IrBiS (P213), -3.6% uniaxial strain along [001], other dimensions held; TASK; computed E$_{g}$ 1.1 eV
barium scandium ruthenium oxide Ba$_{3}$ScRu$_{2}$O$_{9}$ (P$\bar{3}$m1); TM; magnetic moment 0.0 μB per atom
palladium ditelluride (PdTe$_{2}$) (Pa$\bar{3}$); SCAN; cell volume per atom 24 Å³ per atom; vs expt.: PdTe2 (P-3m1): volume 23.90 Å³/atom (113 K, diffraction)
Sr2RuPt3Si4 (P-4m2); AM05; density of states N(E) averaged over approximately E$_{F}$ ± 0.2 eV 0.391 states/eV per atom
Co-W compound CoW$_{3}$ (Fm$\bar{3}$m); AM05; cell volume per atom 14 Å³ per atom
yttrium scandium indium nitride YSc$_{2}$In$_{2}$N$_{5}$ (R3m), +2.25% uniaxial strain parallel to [0001]; r2SCAN; cell volume per atom 13 Å³ per atom
CrHgTe4 (P2/m); MACE-MPA-0 (machine-learned potential); Γ-point frequency of the computational cell's topmost phonon branch 209.1 1/cm
Ba2Sr2SiGeS8 (Pm); HSE06; computed E$_{g}$ 3.8 eV
Sc$_{6}$MnTeSe (P$\bar{6}$2m); MACE-MPA-0 (machine-learned potential); C44 41.55 GPa; isotropic Poisson ratio (VRH) 0.282; longitudinal acoustic velocity (polycrystalline average) 4.656 km/s; polycrystalline shear wave velocity 2.565 km/s; Debye temperature Θ$_{D}$ from the average sound velocity 308.8 K
ordered SrIrGe$_{0.5}$Si$_{0.5}$ (P4mm); TPSS; formation energy from the elements -0.7 eV per atom
niobium cobalt silicide NbCo$_{6}$Si$_{5}$ (Cmmm), pressurized to 6 GPa; PBEsol; cell volume per atom 11 Å³ per atom
tantalum mercury nitride Ta$_{3}$HgN (Cmcm), same cell size and shape as Ta$_{3}$ZnN; SOGGA11; computed E$_{g}$ 0.0 eV
ordered In$_{0.2}$Ga$_{0.8}$P$_{0.8}$Sb$_{0.2}$ (Imm2); HSE06; lattice parameter a 3.992 Å; unit cell dimension b 20.23 Å; lattice constant c 5.653 Å; density 4.650 g/cm³; average nearest-neighbor distance 2.414 Å; shortest Sb–neighbor distance in the first coordination shell 2.623 Å
Mg$_{4}$SnTe$_{4}$Se (Cm); r2SCAN; formation energy from the elements -0.9 eV per atom
BaSr2CaTe4 (P2/m); MACE-MPA-0 (machine-learned potential); bulk elastic modulus 35 GPa
barium ruthenium arsenide BaRuAs (P4/nmm); rVV10; min. optical phonon freq. at Γ (imag. as negative) 62.14 1/cm
sodium barium lanthanum bromide NaBaLaBr$_{6}$ (P3), (0001) biaxial strain, ε = -0.5%; r²SCAN+D4 (remark: doubtful); directionally averaged hole effective mass (harmonic mean) 1.875 m0
Si$_{5}$Ge$_{6}$C (Pm); PBEsol; density of states N(E) averaged over approximately E$_{F}$ ± 0.4 eV 0.085 states/eV per atom
Li-Zr-Rh-Pb compound LiZrRhPb (F$\bar{4}$3m); r2SCAN; electron effective mass 2.31 m0
Nb2Ni2Zn3 (C2/m), +2% uniaxial strain along [010]; r2SCAN; density of states N(E) averaged over approximately E$_{F}$ ± 0.2 eV 0.614 states/eV per atom; E$_{strained}$ − E$_{unstrained}$ 2.255 meV/atom; uniaxial stress (tension positive) 2.750 GPa
HfNb$_{2}$Si$_{2}$C$_{5}$ (R3m), (0001) plane strained biaxially by -4.5%, remaining dimensions unchanged; PET-OMAD-S (machine-learned potential); E$_{strained}$ − E$_{unstrained}$ 73.91 meV/atom; average in-plane stress (tensile positive) -22.31 GPa
CrPtPd6 (P4/mmm); optB86b-vdW; magnetic moment 0.3 μB per atom
Ta-W-Ru compound TaW$_{6}$Ru (P4/mmm); SevenNet-0 (machine-learned potential); bulk elastic modulus 296 GPa
ordered Hg$_{0.375}$Zn$_{0.625}$S$_{0.625}$Se$_{0.375}$ (P3m1), (0001) plane strained biaxially by +1%, remaining dimensions unchanged; HSE06; computed E$_{g}$ 0.7 eV
ordered WFe$_{3}$Si$_{0.5}$Ge$_{1.5}$ (I4mm); r2SCAN; cell volume per atom 12 Å³ per atom
rubidium potassium gold phosphide RbKAuP (P2$_{1}$/m); LAK (remark: doubtful: it includes the strain energy of another functional's geometry); formation energy from the elements -0.6 eV per atom
rock-salt BaS (Fm-3m); PBEsol; one-third of the trace of the high-frequency dielectric tensor 5.004; long-wavelength refractive index n$_{∞}$ averaged over polarisation directions 2.237; optical birefringence (extraordinary minus ordinary) 0.000; vs expt.: electronic permittivity 4.5 (rock-salt), refractive index 2.075 (long-wavelength limit, n infinity)
AuPbTeF (P4/nmm); BEEF-vdW; C33 56.09 GPa; C44 17.79 GPa; isotropic Poisson ratio (VRH) 0.347; longitudinal acoustic velocity (polycrystalline average) 2.723 km/s; polycrystalline shear wave velocity 1.319 km/s; Debye temperature Θ$_{D}$ from the average sound velocity 153.7 K
C$_{2}$H$_{8}$ClN$_{5}$O (P$\bar{1}$), -3% uniaxial strain parallel to [001]; SCAN0; computed E$_{g}$^dir 6.912 eV
Mn4CdGaC2 (P-6m2); BEEF-vdW; formation energy from the elements -0.1 eV per atom
zirconium titanium tin selenide ZrTi$_{2}$SnSe$_{8}$ (P2); r²SCAN+rVV10; density of states N(E) averaged over approximately E$_{F}$ ± 0.4 eV 0.198 states/eV per atom
lanthanum lead iodide La$_{2}$PbI$_{2}$ (R$\bar{3}$m), (001) biaxial strain, ε = +1%; vdW-DF3-opt1; directionally averaged hole effective mass (harmonic mean) 0.597 m0; E$_{strained}$ − E$_{unstrained}$ 1.247 meV/atom; average in-plane stress (tensile positive) 0.521 GPa